First-principles data

MS-B86bl gives a Te dopant on a Sb site (Te_Sb) in ordered In0.25Al0.75As0.5Sb0.5 [P-4m2] (on 1 of 8 sublattice sites) a calculated widest gap near the Fermi level of 1.173 eV and a calculated gap between filled and empty levels of 0.000 eV.
rVV10 gives Hf5SSe9 [P3m1] a calculated widest gap near the Fermi level of 0.463 eV and a calculated gap between filled and empty levels of 0.463 eV.
r2SCANh predicts that a Pb dopant on a Na site (Pb_Na) in NaBeAs [P63/mmc] (on 1 of 8 sublattice sites) has a calculated widest gap near the Fermi level of 1.049 eV, a calculated gap between filled and empty levels of 0.000 eV, a net spin moment of the cell of 1 μB and a largest spin moment on one atom of 0.167 μB.
r2SCANh predicts that Ba substituting for Sr in SrAl4O7 [C2/c] (1 in 4) has a calculated widest gap near the Fermi level of 5.263 eV and a calculated gap between filled and empty levels of 5.263 eV. When SrAl4O7 (C2/c) is measured, the optical gap is 5.11 eV (powder, doped with 15% Dy3+, combustion synthesis, UV absorption).
B3PW91 gives a Hf dopant on a vanadium site (Hf_V) in Mg3V2O8 [Cmce] (on 1 of 4 sublattice sites) a calculated widest gap near the Fermi level of 3.487 eV, a calculated gap between filled and empty levels of 0.859 eV, a net spin moment of the cell of 1 μB and a largest spin moment on one atom of 0.335 μB. Experiment gives undoped Mg3V2O8 (Cmce) an optical gap of 3.85 eV (fundamental absorption boundary, optical absorption).
GW (G0W0 from r2SCAN) predicts that a Mg dopant on a Li site (Mg_Li) in Li3TaO4 [I-43m] (on 1 of 12 sublattice sites) has a calculated widest gap near the Fermi level of 4.416 eV and a calculated gap between filled and empty levels of 1.127 eV. Measurements on undoped Li3TaO4 (alloy, Fm-3m) find a band gap of 4.65 eV.
HSE06 gives Ga5AlP3As3 [P3m1] a calculated widest gap near the Fermi level of 1.811 eV and a calculated gap between filled and empty levels of 1.811 eV.
TPSSh predicts that a neutral Hg-on-Ti antisite in Ti2HgBr4 [C2/m] (28-atom cell) (remark: doubtful: the k-mesh, or the interpolation on it, may be too coarse) has a calculated widest gap near the Fermi level of 1.111 eV, a calculated gap between filled and empty levels of 1.111 eV, a net spin moment of the cell of 2 μB and a largest spin moment on one atom of 0.860 μB.
HISS gives an As dopant on a N site (As_N) in In4NP3 [Amm2] (on 1 of 4 sublattice sites) a calculated widest gap near the Fermi level of 0.445 eV and a calculated gap between filled and empty levels of 0.445 eV.
PBEsol+U predicts that a Br dopant on an O site (Br_O) (site 4 of 4) in TiVO4 [P21/m] (on 1 of 16 sublattice sites) has a calculated widest gap near the Fermi level of 1.202 eV and a calculated gap between filled and empty levels of 0.681 eV.
r2SCAN+rVV10 predicts that a Cd dopant on a Mg site (Cd_Mg) in MgCN2 [R-3m] (on 1 of 8 sublattice sites) has a calculated widest gap near the Fermi level of 3.572 eV and a calculated gap between filled and empty levels of 3.572 eV.
HSE06 gives Ru substituting for Ga in delafossite CuGaO2 [R-3m] (25% Ru) a calculated widest gap near the Fermi level of 1.683 eV, a calculated gap between filled and empty levels of 1.683 eV, a net spin moment of the cell of 1 μB and a largest spin moment on one atom of 0.881 μB. In experiments on undoped CuGaO2 (R-3m), the band gap is 2.55 eV (powder, optical absorption).
r2SCAN+D3(BJ) gives a neutral Sc monovacancy (V_Sc) (4-fold site) in Sc2I3 [C2/m] (30-atom supercell) a calculated widest gap near the Fermi level of 0.290 eV and a calculated gap between filled and empty levels of 0.290 eV.
HSE06 gives Se substituting for Cl in Fr2PtCl6 [Fm-3m] (1 in 24) (remark: doubtful) a calculated widest gap near the Fermi level of 1.563 eV.
HSE06 gives Cs3Y3Zn3BiSe8 [P1] (close pair) a calculated widest gap near the Fermi level of 1.360 eV and a calculated gap between filled and empty levels of 1.360 eV.
DD-r2SCANH gives Ga substituting for Sc (site 1 of 2) in Y3ScO6 [R-3] (1 in 4) a calculated widest gap near the Fermi level of 7.269 eV and a calculated gap between filled and empty levels of 7.269 eV.